Computed values

compound; symmetry; case; measured; method; remark; result
Hf3Sn3N8; R-3m; -; -; PET-OMat-S (machine-learned potential); -; energy of formation -0.7 eV per atom
calcite-type gallium borate; -; biaxially strained by +2% in the (0001) plane; -; PBEsol; -; strain normal to the (0001) plane -1.523 %
thiospinel CuIr2S4; Fd-3m, cubic; -; -; SCAN; doubtful: it includes the strain energy of another functional's geometry; energy of formation -0.5 eV per atom
Ce2ZrO6; Immm, orthorhombic; biaxially strained by +1% in the (100) plane; -; PBE; -; volume 13 Å³ per atom
Cs2CdSnCl6; P4/mmm, tetragonal; lattice parameters set to Cs2PbSnCl6 values; -; PBEsol; -; calculated band gap 0.5 eV
MgCu2-type ZrZn2; -; -; density 7.16 g/cm³ (cubic), a = 7.396 Å (cubic, X-ray diffraction); PBE; -; "density 7.273 g/cm³; mean distance to the nearest neighbour 2.767 Å; lattice constant a 7.401 Å; mean distance from the Zn site to its 6 nearest neighbours 2.617 Å"
Au2ZnSnTe4; I-42m, tetragonal; -; -; r2SCAN; -; density of states at the Fermi level 0.134 states/eV per atom
rock-salt scandium nitride; Fm-3m, cubic; -; ScN (Fm-3m): highest zone-centre phonon 340.7 cm⁻¹ (film, spectroscopic ellipsometry); PBE; without LO-TO splitting; top optical phonon 292 cm⁻¹